First-principles data

aluminum tantalum nitride Al3TaN4 [P6_3mc]
functional: r²SCAN
enthalpy of formation: -1.39 eV/atom

SiTeSe [Cc]
functional: r2SCAN with spin-orbit coupling
conduction-band-edge spin splitting calculated with r²SCAN: 11 meV
valley splitting at the valence band maximum (r2SCAN): 0.000 meV

cesium rubidium indium telluride CsRbIn2Te4 [I-4]
functional: HSE06+D3
calculated smallest direct gap: 1.84 eV
calculated electronic band gap Eg with SOC included: 1.71 eV
crystal density: 5.07 g/cm3
energy relative to competing phases: 88 meV atom⁻¹

ScInSe3 [Cmc21], (010) surface
functional: r2SCAN+rVV10
γ_surf: 0.14 J/m^2

MgSi4C4O [P3m1]
functional: r2SCAN+rVV10
net magnetic moment μ: 0.00 Bohr magnetons per atom

SrMgSiO4 [Pnma]
functional: an estimate of Ce³⁺'s light (r2SCAN+U ΔSCF and a learned potential's force constants)
estimated Stokes shift for trivalent cerium: 0.33 eV
estimated FWHM of each of the two Ce³⁺ emission bands at 300 K: 243 meV

RaBa16Bi7In7UO48 [P1]
functional: r2SCANh
net magnetic moment μ: 0.00 Bohr magnetons per atom

cubic Laves phase LaAl2 [Fd-3m]
functional: r2SCAN, from the Fermi surface
mean plasma frequency: 3.83 eV

LaSi [Cmcm], (010) surface
functional: r²SCAN
work function Φ: 2.22 eV

KPb5ScO12 [C2/m]
functional: r²SCAN
net magnetic moment μ: 0.00 Bohr magnetons per atom

cesium carbide Cs3C14 [C2/m], element: C
functional: r2SCAN, with a core hole
average C 1s core-electron binding energy (CEBE) in the core-hole approach: 284.63 eV
largest C 1s core-level shift between any two sites: 0.07 eV

Cs2Cu2MgZnTe4 [C222]
functional: HSEsol
calculated VBM–CBM gap: 2.18 eV

yttrium tungsten molybdenum oxide Y5W4Mo2O26 [P-1]
functional: r2SCAN+U
crystal density: 5.56 g/cm3
energy relative to competing phases: 63 meV atom⁻¹

copper iridium oxide CuIr8O18 [P2/m]
functional: r²SCAN
average volume per atom: 11.5 Å3/atom

barium strontium aluminum silicide BaSr5Al20Si4 [P4/mmm]
functional: r²SCAN
calculated VBM–CBM gap: 0.00 eV

silicon dioxide [C2]
functional: r2SCAN+rVV10
average volume per atom: 17.4 Å3/atom
lab value: SiO2 (P3221): volume = 12.57 Å³/atom (diffraction)